First-principles data

Crystal; Space group; System; Functional; Remark; Result; observed
Sc₃RhGaAl₂SnGe; Ima2; -; DFT-PBEsol; -; ΔEf -0.80 eV/atom; -
C₁₀H₈N₂O₂Se; P1̄; -; optB88-vdW; -; calculated minimum direct energy gap 1.707 eV; -
ZnInGaSe₃Te; P1; P1 order with 67% unlike pairs; PET-OMat-S (machine-learned potential); -; "G_VRH 18.21 GPa; isotropic Young's modulus in the Voigt–Reuss–Hill (VRH) scheme 45.57 GPa; frequency of the highest optical mode at Γ in the computed cell 237.2 cm^-1; energy relative to the P1 ordering with 100% unlike pairs 5.569 meV atom⁻¹; VRH Poisson's ratio 0.251; longitudinal wave speed cL in a polycrystal 3.286 km/s"; -
SrZrO₃; Cmcm; +3.6% shear strain between [100] and [001]; DFT-HSE06; -; "calculated minimum direct energy gap 5.075 eV; strain energy per atom 5.009 meV atom⁻¹; τ_shear 3.212 GPa"; -
Gd₃SbO₃; C2/m; at 20 GPa; DFT-r2SCAN; not the ground state; max. atomic spin moment ms 6.879 μ_B; -
SmPtGe; Cmcm; -; DFT-HSE06; -; total magnetic moment per atom 0.00 μ_B/atom; -
W7Ni; I4/mmm; -; DFT-r2SCAN; doubtful: the average over energy may be far from the value at the Fermi level itself, and can even change the other way; density of states within about 0.2 eV of the Fermi energy 0.649 states/eV per atom; -
ZrTa₃O₆; R3̄; -; DFT-PBEsol; -; calculated minimum direct energy gap 1.115 eV; -
V2Rh3Pt; Cmmm; +1.5% shear strain between [010] and [001]; AM05; -; calculated energy band gap 0.00 eV; -
kesterite Cu₂ZnSnSe₄; -; +1.5% biaxial strain in the (110) plane; PET-OMat-S+D3(BJ) (machine-learned potential); -; average volume per atom 23.3 Å³/atom; unstrained Cu2ZnSnSe4 (I-42m): volume = 22.93 Å³/atom (diffraction)
Co; Fm3̄m; -3% uniaxial strain along [001], other dimensions held; MGGAC; -; "density of states within about 0.2 eV of the Fermi energy 0.573 states/eV per atom; average vF 5.590 10⁵ m/s; spin polarisation in the vicinity of the Fermi level -57.25 %; max. atomic spin moment ms 1.856 μ_B"; Co (cubic close-packed (fcc), nanocrystalline, Fm-3m): ordered moment = 1.8 μB (film, 21.6 nm, for Co, 300 K, SQUID magnetometry)
Al7As3Bi4; R3m; -; SevenNet-l3i5 (machine-learned potential); -; "elastic constant C44 15.20 GPa; VRH Poisson's ratio 0.344; longitudinal wave speed cL in a polycrystal 3.599 km/s; transverse wave speed cT in a polycrystalline solid 1.754 km/s; Debye temperature from elastic constants 191.4 K"; -
thiourea (CH₄N₂S) phase VI; -; at 2 GPa; r²SCAN+D3(BJ)-ATM; -; average volume per atom 9.4 Å³/atom; -
TiMo₂TaTe₈; Pmm2; -; rev-vdW-DF2; -; ΔEf -0.33 eV/atom; -
Mo3ZrS7Te; Pm; -; rev-vdW-DF2; -; average volume per atom 19.7 Å³/atom; -
SiCP₂; P1; -; DFT-r2SCAN; -; configurational energy (Pmn21 ordering taken as zero) -140.3 meV atom⁻¹; -